calcium metatantalate (CaTa$_2$O$_6$) (Pbcn, No. 60), (010)-oriented surface, against: InP; band alignment (HSE06, as a correction to r2SCAN) (remark: about 0.6 eV less on a face of like energy); barrier for holes from InP by HSE06: 3.23 eV
NbSnS$_2$ (R$\bar{3}$m, No. 166); r2SCAN+rVV10; volume: 21 Å³ per atom [observed: NbSnS2 (P63/mmc): volume = 20.78 Å³/atom (diffraction)]